sulvanite Cu3NbSe4 [P-43m] / HSE06 hybrid DFT / calculated band gap 2.27 eV; vs measured: band gap 2.14 eV (powder, optical absorption)
ordered Hf0.5Zr0.5Se2, free-standing 2D crystal, uniaxially strained by +3% along a shortest lattice vector, transverse dimensions unchanged / HSE06 hybrid DFT / calculated band gap 1.10 eV
CoAg [P-6m2], magnetic moments reversed on every other (0001) plane / revPBE / calculated band gap 0.00 eV
rutile HfO2 / DFT (PBEsol) / calculated band gap 3.92 eV; vs measured: HfO2 (amorphous): band gap 5.7 eV (electron energy loss spectroscopy)